Simulation summary

| formula | space group | system | expt. | method | remark | result |
|---|---|---|---|---|---|---|
| ordered Ge0.625Si0.375 | P3m1 | - | - | Tersoff (force field) | without LO-TO splitting | highest phonon wavenumber at q = 0 (without LO–TO splitting) 500 cm^-1 |
| ordered SnCd0.5Zn0.5O2 | P4/mmm | - | - | GGA-PBEsol | without LO-TO splitting | highest phonon wavenumber at q = 0 (without LO–TO splitting) 274 cm^-1 |
| tetragonal rutile SnO2 | - | ε_biax = +2.4% in the (110) plane, all other strains zero | - | PET-MAD-S 1.6 (machine-learned potential) | - | minimum optical phonon frequency ω_min at the Γ point (imaginary modes negative) 139.3 cm^-1 |
| ordered Sn0.5Si0.5O2 | F-43m | - | - | GGA-PBE | - | V/N 22.9 Å³ per atom |
| CdZn4Se5 | I-4m2 | -1% uniaxial strain along [001] | - | MACE-MPA-0 (machine-learned potential) | - | ΔE vs. the undeformed cell 0.285 meV/atom; σ_uniaxial (tensile > 0) -0.359 GPa |
| AlW2N3 | Immm | at 8 GPa | - | GGA-PBEsol | - | density of states within about 0.2 eV of the Fermi energy 0.251 states/eV per atom |
| ordered AlAs0.6Sb0.4 | C2 | - | - | PBE+D3 | doubtful: it includes the strain energy of another functional's geometry | E_form -0.36 eV atom⁻¹ |
| ZrBi2PbO6 | R3 | R3 ordering, 100% unlike pairs | - | LDA | - | V/N 15.1 Å³ per atom |
| AuAg2Sn3 | Fmm2 | -1% uniaxial strain along [100] | - | GGA-PBEsol | - | a-axis length 5.489 angstrom; cell length b 9.635 angstrom; c 9.582 angstrom; ρ 10.08 g/cm³; average nearest-neighbor distance 2.831 angstrom; shortest Au–neighbor distance in the first coordination shell 2.852 angstrom |
| CsF | F-43m | - | CsF (Fm-3m): volume 27.11 Å³/atom (diffraction) | PET-OMat-S+D3(BJ) (machine-learned potential) | - | V/N 35.8 Å³ per atom |
| Co8NbW2Ti | P3m1 | - | - | SevenNet-l3i5 (machine-learned potential) | - | V/N 12.2 Å³ per atom |
| GaAlTe2 | - | sheet, -0.8% biaxial strain in its plane | - | GGA-PBEsol | doubtful | conduction band minimum below the vacuum level 3.67 eV |
| In3P2As | C2221 | - | - | PBEsol+D3 | - | G_VRH 29.08 GPa; isotropic Young's modulus in the Voigt–Reuss–Hill (VRH) scheme 75.78 GPa; highest zone-center phonon frequency of the computed cell 330.0 cm^-1; energy relative to the ordered C222 structure -1.277 meV/atom; Poisson's ratio (Voigt–Reuss–Hill average) 0.303; Vickers hardness predicted by an empirical model 4.392 GPa |
| ZnGeCl6 | - | 2D sheet | - | GGA-PBE | - | ionization potential (IP) 7.75 eV |
| HfZnTl2S4 | C2/m | - | - | MACE-MPA-0 (machine-learned potential) | without LO-TO splitting | highest phonon wavenumber at q = 0 (without LO–TO splitting) 302 cm^-1 |
| w-InN | - | under biaxial strain of +1.2% in the (0001) plane | - | PET-OMat-S (machine-learned potential) | - | ΔE vs. the undeformed cell 3.132 meV/atom; mean in-plane normal stress in the tension-positive convention 2.614 GPa |
| Sb2SeTe2 | - | 2D sheet, under an in-plane biaxial strain of -1.5% | - | PET-OMat-S (machine-learned potential) | - | ΔE vs. the undeformed cell 3.020 meV/atom; mean in-plane stress (σxx + σyy)/2 (negative in compression) -1.030 N/m |
| Bi2EuO4Br | P4/mmm | under biaxial strain of -2.4% in the (001) plane | - | GGA-PBE | - | strain along the (001) plane normal 1.857 % |
| Ge2SbGaTe5 | P3m1 | - | - | rVV10 | - | ρ 6.004 g/cm³; average nearest-neighbor distance 2.965 angstrom; a-axis length 4.272 angstrom; c 17.06 angstrom; ⟨dNN⟩ (Ga site, 6-fold coordination) 3.008 angstrom |
| Mg3As2 | Pn-3m | - | Mg3As2 (cubic, Ia-3): band gap 2.6 eV | PBE0 | - | calculated band gap 2.17 eV |
| ordered W0.5Mo0.5O2 | P-42_1m | - | - | GGA-PBE | doubtful: it includes the strain energy of another functional's geometry | E_form -1.91 eV atom⁻¹ |
| BiSbNb2Cl16 | C2 | +2% [010] uniaxial strain | - | PBE+D3(BJ) | - | a-axis length 12.37 angstrom; cell length b 15.34 angstrom; c 7.329 angstrom; ρ 3.116 g/cm³; average nearest-neighbor distance 2.385 angstrom; shortest Sb–neighbor distance in the first coordination shell 2.378 angstrom |
| NbYO4 | I-4m2 | - | - | revTPSS | doubtful | me* 0.45 m₀ |
| Pd2LaGe2 | I4/mmm | - | a = 4.338, c = 10.063 Å (CeAl2Ga2 type) | GGA-PBE | - | ρ 8.327 g/cm³; average nearest-neighbor distance 2.706 angstrom; a-axis length 4.409 angstrom; c 10.20 angstrom; ⟨dNN⟩ (Pd site, 4-fold coordination) 2.551 angstrom |